First-principles data

alpha-Ga2O3 (R-3c) (ion: Cu, by: interstitial, directions: 1) was studied in HSE06 (on a learned potential's structures, which DFT didn't relax again where its forces were small, with any size correction from that potential's own relaxations, and in HSE06's lattice), where its HSE06 migration barrier of interstitial Cu along the lowest-energy path equals 1.40 eV.
NiNbO3 (P-1) was studied in r²SCAN+rVV10, where its theoretical VBM–CBM gap equals 0.46 eV.
Within r²SCAN, TiNi4Ga3 (R-3m) is found to have a ΔE_f of -0.44 eV atom⁻¹.
Within r²SCAN, Ag6Ba5C32 (P2/m, no. 10) is found to have a ρ of 4.26 g/cm³, an energy relative to competing phases of 14 meV atom⁻¹, a cohesive energy E_c of 6.41 eV atom⁻¹ and an electronic DOS g(E_F) of 0.23 per eV per atom.
tin(IV) selenite (Sn(SeO3)2) (P-3, no. 147) was studied in r²SCAN+rVV10, where its volume per atom equals 14.4 Å^3/atom.
Li incorporated on the Zn sublattice in Zn11Cs8GeS16 (P1, no. 1) was studied in r²SCAN, against HSE06's band edges, where its acceptor charge transition level referenced to the VBM equals 1.05 eV and its depth of the defect's deepest level from the nearer band edge equals 1.05 eV.
The (100) face of calcium gallate (CaGa2O4) (Fd-3m, no. 227) was studied in r²SCAN (remark: may be polar), where its surface energy equals 1.35 J/m².
silicon carbide (SiC) (C2/c, no. 15) was studied in HSE06, where its volume per atom equals 10.4 Å^3/atom. In the lab, SiC (24-layer polytype, R3m) shows a volume of 10.37 Å³/atom (diffraction).
NiLaO3 (Pnma, no. 62) was studied in r²SCAN, where its Wulff-averaged surface energy equals 1.36 J/m², its Wulff shape flatness equals 1.01, its elongation of the equilibrium crystal shape equals 1.03, its sphericity of the Wulff shape equals 0.93 and its 5 nm particle formation energy equals -2.365 eV atom⁻¹.
the Al2Hg2S5 (10-1) surface (C2, no. 5) was studied in r²SCAN, where its surface energy equals 0.31 J/m².
Within the study of adsorption in HSE06+D4 (starting from r²SCAN's structures), the (0001) surface of Mg2Mo2C (P-3m1) is found to have a C* adsorption energy ΔE_ads (hybrid DFT, HSE06+D4) of 3.40 eV, an O* adsorption energy ΔE_ads (hybrid DFT, HSE06+D4) of -1.68 eV and a difference in adsorption energies ΔE_ads(C) − ΔE_ads(O) from D4-corrected HSE06 of 5.08 eV.
Hf7Ge8 (P2_1, no. 4) was studied in PBEsol, where its volume per atom equals 18.6 Å^3/atom.
GeSi7 (P63mc) was studied in r²SCAN, where its volume per atom equals 20.4 Å^3/atom.
Within HSE06, W6TeI10 (R32, no. 155) is found to have a theoretical VBM–CBM gap of 2.35 eV.
Within r²SCAN, Ti7N8 (Cmmm, no. 65) is found to have a Wulff-averaged surface energy of 1.23 J/m², an area fraction of the dominant facet family in the Wulff shape of 72 %, a Wulff shape flatness of 1, an elongation of the equilibrium crystal shape of 1.26, a sphericity of the Wulff shape of 0.80 and a 5 nm particle formation energy of -1.713 eV atom⁻¹.
Within r²SCAN, HfSi2N4 (R-3m, no. 166) is found to have a shear modulus μ of 84 GPa and a Young's modulus E of 197 GPa.